Experimentally, Sr2Co2O5 (Ima2) has an ordered moment of 3.12 μB (for Co, give or take 0.13, the larger of two, on the octahedral site, at 10 K, by neutron diffraction, on a powder). B3LYP predicts that Sr2Co2O5 in Ima2 has a μ_spin(Co) of 2.82 Bohr magnetons and a μ_spin(O) of 0.32 Bohr magnetons.
AM05 gives CoGa3 in P4_2/mnm a μ_spin(Co) of 0.00 Bohr magnetons.
vdW-DF2 predicts that linnaeite (Co3S4) has a μ_spin(Co) of 1.66 Bohr magnetons.
Experimentally, Co2MnSn (Fm-3m) has an ordered moment of 0.75 μB (L2_1, for Co) and an ordered moment of 4 μB (L2_1, for Mn). PBE0 predicts that Heusler Co2MnSn has a μ_spin(Co) of 1.75 Bohr magnetons and a μ_spin(Mn) of 4.03 Bohr magnetons.
Experimentally, CoPS3 (C2/m) has an ordered moment of 3.4 μB (monoclinic layered van der Waals, for Co, neutron diffraction). HSEsol predicts that CoPS3 in C2/m has a μ_spin(Co) of 2.56 Bohr magnetons.
RPBE predicts that LuCo3B2 in P6/mmm has a μ_spin(Co) of 0.00 Bohr magnetons.
In experiments on RbCoF3 (phase not stated), the ordered moment is 3 μB (for Co, 4.2 K). RPBE predicts that RbCoF3 in Pm-3m has a μ_spin(Co) of 2.56 Bohr magnetons.
BEEF-vdW gives Co2FeGa in Fm-3m a μ_spin(Co) of 1.25 Bohr magnetons and a μ_spin(Fe) of 2.83 Bohr magnetons.
In experiments on CoPt3 (Pm-3m), the ordered moment is 1.64 μB (for Co, polarized neutron diffraction) and the ordered moment is 0.26 μB (for Pt, polarized neutron diffraction). r2SCAN+rVV10 gives L12-ordered CoPt3 a μ_spin(Co) of 2.28 Bohr magnetons and a μ_spin(Pt) of 0.30 Bohr magnetons.
r2SCANh gives full-Heusler Co2VGa a μ_spin(Co) of 1.35 Bohr magnetons and a μ_spin(V) of 0.36 Bohr magnetons.
HSE06 predicts that cochromite (CoCr2O4) has a μ_spin(Co) of 2.50 Bohr magnetons and a μ_spin(Cr) of 2.46 Bohr magnetons.
LAK predicts that Co3Al2Si3O12 in Ia-3d has a μ_spin(Co) of 2.67 Bohr magnetons.
Experimentally, CoSb2O6 (P42/mnm) has an ordered moment of 3.3 μB (powder, for Co, neutron diffraction). B3LYP predicts that CoSb2O6 in P4_2/mnm has a μ_spin(Co) of 2.61 Bohr magnetons.
optB86b-vdW predicts that CoB in Pnma has a μ_spin(Co) of 0.00 Bohr magnetons.
When Co2TiSn (Fm-3m) is measured, the ordered moment is 1.03 μB (for Co, Moment per Co). r2SCANh predicts that Heusler Co2TiSn in Fm-3m has a μ_spin(Co) of 1.45 Bohr magnetons and a μ_spin(Ti) of 0.47 Bohr magnetons.
vdW-DF3-opt2 predicts that YCo3B2 in P6/mmm has a μ_spin(Co) of 0.00 Bohr magnetons.
r2SCAN gives Na7Co2O6 in C2/c a μ_spin(Co) of 2.48 Bohr magnetons and a μ_spin(O) of 0.26 Bohr magnetons.
Experiment gives Co2SiO4 (Pnma) an ordered moment of 3.87 μB (single crystal, for Co, Co1 site (4a), neutron diffraction). LDA gives Co2SiO4 in Pnma a μ_spin(Co) of 2.27 Bohr magnetons.
In experiments on Co3O4 (Fd-3m), the ordered moment is 3.02 μB (normal spinel, for Co). r2SCAN0 predicts that spinel Co3O4 has a μ_spin(Co) of 2.51 Bohr magnetons.
PBE0 gives Co2TiGa in Fm-3m a μ_spin(Co) of 1.61 Bohr magnetons.
PBE gives Co2Si in Pnma a μ_spin(Co) of 0.42 Bohr magnetons.